Simulation summary

Task: estimate the r²SCAN result for La2ZnO4 (Cmce).
Answer: ΔHf -3.04 eV per atom

Task: estimate the OFR2 result for Fe₅Co₂ (R-3m).
Answer: maximum local magnetic moment 2.78 Bohr magnetons, magnetic polarization J 2.44 T, spin polarization ratio at the Fermi energy (absolute value) 15 % and magnetic energy difference ΔE = E_other − EFM (lowest-energy other order) 136 meV per magnetic atom

Task: estimate the r²SCAN+U with independent particles and HSE06's gap, where absorption reaches 1 per μm result for Nd₄Ni₃MnO₁₂ (P-1) (gap: HSE06, wavelength: 633, thickness: 200) (remark: by direct transitions alone, 0.25 eV above the indirect gap).
Answer: photon energy at α = 1 × 10⁴ cm⁻¹ 1.45 eV

Q: What does r²SCAN+rVV10 give for the CsHoCdTe₃(0 4 1) surface (Cmcm)?
A: The surface energy γ is 0.41 J m-2.

Task: estimate the PBEsol, with HSE06's band energies result for CuMg₂AlSe₄ (I-42m).
Answer: electron mobility weighted by the density-of-states effective mass to the power 3/2 44 cm²/(V s) and mobility of electrons parallel to the crystallographic c axis 570 cm²/(V s)

Q: What does r²SCAN give for the YMgAg(21-30) surface (P-62m)?
A: The surface energy γ is 1.10 J m-2.

Task: estimate the Meep, on r²SCAN result for Heusler Au₂TiIn.
Answer: wire-grid polarizer extinction ratio at 365 nm 29.7 dB and transmittance of the wire-grid polariser at a wavelength of 365 nm 65 %

Q: What does r²SCAN give for Y₄Co₃Ga₁₆ (P4/mmm)?
A: The width of the photon-energy interval showing hyperbolic behaviour is 0.00 eV, the chroma C* is 0.0, the L* value is 81, the red–green coordinate a* is 0.00, the CIE b* is 0.0 and the lowest principal plasma energy is 1.52 eV.

Q: What does r²SCAN+rVV10 give for stannite Cu2ZnGeS4 (I-42m)?
A: The ΔHf is -0.57 eV per atom.

Q: What does r²SCAN give for La₆ZnSi₂ (Immm)?
A: The modulus of rigidity is 22 GPa and the Young's modulus E is 54 GPa.

Task: estimate the r²SCAN+rVV10 result for Ta₅Sb₄ (I4/m).
Answer: net magnetic moment μ 0.00 μB per atom

Task: estimate the r²SCAN+rVV10 result for BaSrLaBiO₆ (P-1).
Answer: bulk modulus 120 GPa

Task: estimate the r²SCAN+rVV10 result for the (102) surface of Bi2ScS4Br (P21/m) (remark: perhaps lowered by a distortion).
Answer: surface energy γ 0.20 J m-2

Q: What does Meep, on r²SCAN give for Heusler Ni2MnGe (Fm-3m)?
A: The wire-grid polarizer extinction ratio at 365 nm is 33.7 dB and the transmittance of the wire-grid polariser at a wavelength of 365 nm is 64 %.

Task: estimate the r²SCAN result for the Ti₅Os(1 0 -1) surface (C2/m).
Answer: surface energy γ 2.07 J m-2

Task: estimate the OFR2 result for Hf2NbAl (Cmcm).
Answer: ΔHf -0.23 eV per atom

In the lab, SrGaSn (P63/mmc) shows a volume of 27.91 Å³/atom (diffraction).
Q: What does rev-vdW-DF2 give for SrGaSn (P6₃/mmc)?
A: The atomic volume is 28.2 Å^3/atom.

Task: estimate the HSE result for Sr₂OsH₆ (Fm-3m) (temperature: 300).
Answer: phonon thermal conductivity along c at 300 K from Boltzmann transport calculations with the HSE06 hybrid functional 12.74 W/mK

Q: What does r²SCAN+rVV10 give for Cs₂ReCl₆ (Fm-3m)?
A: The maximum local magnetic moment is 1.83 Bohr magnetons, the magnetic polarization J is 0.00 T and the magnetic energy difference ΔE = E_other − EFM (lowest-energy other order) is -8 meV per magnetic atom.

Q: What does Ziman's formula (on r²SCAN's electron-phonon coupling, with PBEsol's spin-orbit correction) give for 211 MAX phase Ta₂AlC?
A: The d ln ρe-ph/dT at T = 300 K (r2SCAN, SOC-corrected where applicable) is 0.410 % per K.

Q: What does HSE give for Y₂Cu₂Se (R-3m)?
A: The net magnetic moment μ is 0.00 μB per atom.

Experiment gives V2GeC (P63/mmc) a resistivity of 36 μΩ cm (300 K).
Q: What does phonons alone in r²SCAN, at 300 K give for MAX-phase V₂GeC?
A: The electron mean free path λ at 300 K (r2SCAN, with any SOC correction) is 4.6 nm and the phonon-limited electrical resistivity at 300 K is 28.96 uOhm cm.

Task: estimate the HSE06 with independent particles, at long wavelengths result for BaMnAsF (P4/nmm).
Answer: long-wavelength birefringence in the independent-particle approximation with HSE06 bands 0.214 and static refractive index (HSE06, independent-particle approximation) 2.49

Measurements on V5O9 (P-1) find a band gap of 0.2 eV.
Task: estimate the HSE result for Magnéli phase V₅O₉.
Answer: calculated E_gap 0.77 eV